Zr2InMg [P4/mmm]; r2SCAN+SOC; volume 22.2 Å³ per atom
monoclinic RbSnTe2F [P21/m]; PET-MAD-S 1.6 (machine-learned potential); volume 31.0 Å³ per atom
tetragonal sodium zinc arsenate [I-4]; SevenNet-l3i5 (machine-learned potential); volume 15.2 Å³ per atom
Al4HfZrN4 [P2/m]; rVV10; volume 11.9 Å³ per atom
RbKNaP [P63mc]; r2SCAN meta-GGA; volume 32.2 Å³ per atom
triclinic Na2La4Ta2S11O [P1], at p = 3 GPa; DFT (PBEsol); volume 20.8 Å³ per atom
monoclinic SnFBr [C2/m]; r2SCAN+rVV10; volume 23.1 Å³ per atom
monoclinic Ba2YAg5S6 [C2/m], under biaxial strain of +1% in the (010) plane; r2SCAN meta-GGA; volume 23.6 Å³ per atom
tetragonal Fe2RuCd3 [P4/mmm]; r2SCAN meta-GGA; volume 16.5 Å³ per atom
TaRu5Al4 [P4/mmm]; MS0; volume 13.8 Å³ per atom
tetragonal Ga2AlP2As [I-4m2]; PET-OMAD-S (machine-learned potential); volume 21.1 Å³ per atom
rhombohedral VCr3S6 [R-3]; r2SCAN meta-GGA (remark: not the ground state); volume 17.6 Å³ per atom
AgCuHgSiTe4 [I-4]; r2SCAN meta-GGA; volume 29.7 Å³ per atom
bct indium, +1% strain applied along the [001] axis; PET-OMat-S (machine-learned potential); volume 27.5 Å³ per atom; vs experiment: unstrained In (I4/mmm): volume = 26.14 Å³/atom (diffraction)
1T-hafnium diselenide, +2% strain applied along the [0001] axis; r2SCAN+D3(BJ); volume 25.5 Å³ per atom
monoclinic ordered In0.5Al0.5S0.5Se0.5 [Pm]; HSE06+D3; volume 26.1 Å³ per atom